According to r2SCAN, cubic Co (Fm-3m, No. 225) has a density of states within about 0.2 eV of the Fermi level of 0.689 states/eV per atom, a mean Fermi velocity of 5.262 10⁵ m/s, a spin polarisation near the Fermi level of -64.24 % and a largest spin moment on one atom of 1.917 μB. In the lab, Co (cubic close-packed (fcc), nanocrystalline, Fm-3m) shows an ordered moment of 1.8 μB (film, 21.6 nm, for Co, 300 K, SQUID magnetometry). At the r2SCAN level, a neutral single vacancy (V(Ru)) in hcp Ru (P63/mmc, No. 194) (36-atom cell, from the pure elements) (remark: doubtful: it includes the strain energy of another functional's geometry) shows a formation energy of 2.97 eV.